| compound | space group | functional | volume [Å³/atom] | observed |
|---|---|---|---|---|
| zircon-type YAsO4 | I41/amd | BEEF-vdW | 14 | volume = 12.40 Å³/atom (diffraction) |
| Li3NiCoMnO6 | C2 | DFT (PBE) | 9 | - |
| Li2ZnSnSe4 | Pc | r2SCANh | 25 | volume = 24.45 Å³/atom (296 K, diffraction) |
| orthorhombic I | - | rev-vdW-DF2 | 40 | volume = 42.63 Å³/atom (diffraction) |